At the hybrid DFT (HSE06) level, Pb3HgS4 (P1) shows a calculated minimum direct band gap of 1.315 eV.

According to DFT (PBEsol), FePtF<sub>6</sub> (R-3) has a formation energy from the elements of -1.61 eV per atom.

At the DD-r²SCANH level, C<sub>8</sub>H<sub>6</sub>I<sub>2</sub>N<sub>2</sub> (Pca2<sub>1</sub>) shows a calculated bandgap of 4.47 eV.

At the sX-LDA level, Ge<sub>5</sub>H<sub>10</sub>N<sub>2</sub>Te<sub>2</sub> (C2/c) (at 6 GPa) shows a calculated bandgap of 2.22 eV.

According to DFT (PBEsol), Zr<sub>2</sub>FeIn<sub>3</sub> (P6<sub>3</sub>/mmc) (remark: not the ground state) has a formation energy from the elements of -0.11 eV per atom.

At the TASK level, IrAuS<sub>4</sub> (P2/m) (+1.5% biaxial strain in the (001) plane) shows a calculated bandgap of 0.86 eV.

According to PET-OMat-S (machine-learned potential), Hg<sub>4</sub>CdSe<sub>2</sub>Te<sub>3</sub> (R3m) has an atomic volume of 34.3 Å^3/atom.

According to PET-OMat-S (machine-learned potential), ZrGa (Cmcm) has an atomic volume of 19.5 Å^3/atom. Experimentally, ZrGa (I41/amd) has a volume of 19.20 Å³/atom (diffraction).

At the HISS+SOC level, Ba<sub>2</sub>LuInAu<sub>2</sub>Te<sub>6</sub> (C2/m) shows a CBM effective mass of 0.24 m_e.

According to PET-MAD-S 1.6 (machine-learned potential), Zn<sub>4</sub>Cu<sub>3</sub> (I4/mmm) (remark: without LO-TO splitting) has a highest phonon wavenumber at q = 0 (without LO–TO splitting) of 210 1/cm.

At the PBEsol+DMFT level, TiVMo2O6 (R3) (+2% uniaxial strain along [0001]) shows a max. long-lived d moment (PM state) of 1.520 Bohr magnetons and a largest instantaneous d-shell moment m<sub>inst</sub> of 2.125 Bohr magnetons.

At the r²SCAN+SOC level, V5Ru3 (P4/mmm) (+2.25% biaxial strain in the (001) plane) shows an atomic volume of 13.6 Å^3/atom.

At the rigid-ion Morse (force field) level, Mg<sub>4</sub>SiGeO<sub>8</sub> (F-43m) (-1.5% biaxial strain in the (001) plane) shows an E<sub>strain</sub> of 4.202 meV/atom and a direction-averaged in-plane stress σ<sub>ip</sub> (positive for tension) of -4.605 GPa.

According to r²SCAN+D3(BJ)-ATM, C<sub>18</sub>H<sub>10</sub>Br<sub>2</sub>O<sub>2</sub>S<sub>2</sub> (P2<sub>1</sub>/c) has a formation energy from the elements of -0.14 eV per atom.

According to hybrid DFT (HSE06), CuMnO<sub>2</sub> (P-1) (+1% uniaxial strain along [100]) has an atomic volume of 11.7 Å^3/atom. Experimentally, unstrained CuMnO2 (C2/m) has a volume of 11.38 Å³/atom (diffraction).

According to AM05, austenite (elemental iron) (-1% uniaxial strain along [110]) has an atomic volume of 11.4 Å^3/atom. Measurements on unstrained Fe (Fm-3m) find a volume of 11.89 Å³/atom (diffraction).

At the OFR2 level, LaYCu<sub>2</sub>Ni<sub>2</sub> (P-3m1) shows a density of states within about 0.2 eV of the Fermi energy of 0.679 states/eV per atom.

According to DFT (PBEsol), FeCo<sub>7</sub> (Cmmm) has a density of states within about 0.2 eV of the Fermi energy of 1.011 states/eV per atom, a spin polarisation of the electronic states near the Fermi level of -68.36 %, a maximum local spin moment of 2.528 Bohr magnetons and a total energy with respect to the Fm-3m structure of -0.28 meV/atom.

At the DFT (r2SCAN) level, tungstia (WO<sub>3</sub>) (P-42<sub>1</sub>m) (+1% biaxial strain in the (110) plane) (remark: doubtful) shows a hole conductivity effective mass (directional harmonic mean) of 1.650 m_e.

At the hybrid DFT (HSE06) level, SrPdCu<sub>4</sub> (P-6m2) shows a density of states within about 0.2 eV of the Fermi energy of 0.225 states/eV per atom.

According to TASK, C3H5AuFN (P21/m) has a calculated bandgap of 4.63 eV.

According to PET-MAD-S 1.6 (machine-learned potential), In<sub>6</sub>N<sub>3</sub>PAs<sub>2</sub> (P3m1) (P3m1 order with 17% unlike pairs) has an incompressibility of 85 GPa.

According to MACE-MPA-0 (machine-learned potential), NbRuCu (I4mm) has a softest optical mode frequency at q = 0 (negative if unstable) of 120.4 1/cm.

At the TASK level, Ag3AsS4 (Pmn21) shows a calculated bandgap of 1.43 eV.